{"formula": "B1 TmSb", "xc": "DFT (PBEsol)", "volume [Å³/atom]": 28.7, "expt.": "volume 28.14 Å³/atom (diffraction)"}
{"formula": "AuTe2Cl", "sg": "Cmcm, No. 63", "case": "+0.5% axial strain in the [100] direction", "xc": "PET-OMat-S (machine-learned potential)", "volume [Å³/atom]": 28.4, "expt.": "unstrained AuTe2Cl (Cmcm): volume 26.16 Å³/atom (diffraction)"}
{"formula": "CSi2N4", "sg": "P21/m, No. 11", "case": "+2% axial strain in the [010] direction", "xc": "MACE-MPA-0 (machine-learned potential)", "volume [Å³/atom]": 9.3}
{"formula": "chalcopyrite CuInSe2", "case": "ε_biax = -1.5% in the (001) plane", "xc": "SevenNet-0 (machine-learned potential)", "volume [Å³/atom]": 25.2, "expt.": "unstrained CuInSe2 (I-42d): volume 24.30 Å³/atom (293 K, diffraction)"}
{"formula": "Sn5C4Ge", "sg": "R3m", "case": "at 5 GPa", "xc": "DFT (PBEsol)", "volume [Å³/atom]": 17.1}
{"formula": "TaSiC2", "sg": "P3m1, No. 156", "xc": "DFT (PBEsol)", "volume [Å³/atom]": 12.2}
{"formula": "GaAlPSb", "sg": "Pmm2, No. 25", "xc": "r2SCAN+rVV10", "volume [Å³/atom]": 24.3}
{"formula": "silver zinc lead sulfide Ag2ZnPbS4", "sg": "I-42m, No. 121", "xc": "r2SCAN meta-GGA", "volume [Å³/atom]": 23.6}
{"formula": "Mg3Pb5S7Se", "sg": "R3m", "case": "+1.6% biaxial strain in the (0001) plane", "xc": "PET-MAD-S 1.6 (machine-learned potential)", "volume [Å³/atom]": 24.0}
{"formula": "Sn2Si3Ge5", "sg": "I-4m2, No. 119", "xc": "PET-MAD-S 1.6 (machine-learned potential)", "volume [Å³/atom]": 24.1}
{"formula": "Sn2NF", "sg": "Pmn21, No. 31", "xc": "DFT-LDA", "volume [Å³/atom]": 17.5}
{"formula": "BaSrTiPbO6", "sg": "Pmm2, No. 25", "xc": "r2SCAN meta-GGA", "volume [Å³/atom]": 14.1}
{"formula": "Fe2GaP", "sg": "P21", "xc": "DFT (PBEsol)", "volume [Å³/atom]": 11.5}
{"formula": "Ti2SiGeO8", "sg": "Immm, No. 71", "case": "ε_biax = +1% in the (001) plane", "xc": "rigid-ion Morse (force field)", "volume [Å³/atom]": 9.8}
{"formula": "wurtzite AlP", "xc": "DFT (PBEsol)", "volume [Å³/atom]": 20.5}
{"formula": "Ni-Cu-Al compound Ni2CuAl3", "sg": "Pm, No. 6", "case": "ε_biax = -0.75% in the (100) plane", "xc": "EAM (force field)", "remark": "doubtful: it relaxed to a cell whose proportions differ from the given one's by over 8%", "volume [Å³/atom]": 14.0}
{"formula": "calcium tungsten oxide CaWO3", "sg": "Pm-3m, No. 221", "case": "at 2 GPa", "xc": "DFT (PBEsol)", "volume [Å³/atom]": 12.1}
{"formula": "cadmium zinc oxide Cd5ZnO6", "sg": "P-3m1, No. 164", "case": "at 20 GPa", "xc": "r2SCAN meta-GGA", "volume [Å³/atom]": 11.4}
{"formula": "lithium copper aluminum oxide LiCu3Al4O8", "sg": "C2, No. 5", "case": "ε_biax = -0.5% in the (010) plane", "xc": "rigid-ion Morse (force field)", "volume [Å³/atom]": 9.6}
{"formula": "Hf4TiO10", "sg": "C2/m", "xc": "DFT (PBEsol)", "volume [Å³/atom]": 10.3}
{"formula": "tin fluoride SnF4", "sg": "P2/c, No. 13", "xc": "PET-OMat-S+D3(BJ) (machine-learned potential)", "volume [Å³/atom]": 14.5, "expt.": "SnF4 (I4/mmm): volume 13.01 Å³/atom (diffraction)"}
{"formula": "rubidium lithium bismuth oxide RbLiBi2O4", "sg": "C2, No. 5", "xc": "PBE+D4", "remark": "doubtful: it relaxed to a cell whose proportions differ from the given one's by over 8%", "volume [Å³/atom]": 19.6}
{"formula": "Mn2AuIn", "sg": "P4/mmm", "case": "+2% biaxial strain in the (110) plane", "xc": "DFT (PBE)", "volume [Å³/atom]": 17.8}
{"formula": "TiSiO4", "sg": "I41md, No. 109", "case": "at 4.5 GPa", "xc": "DFT (PBE)", "volume [Å³/atom]": 9.2}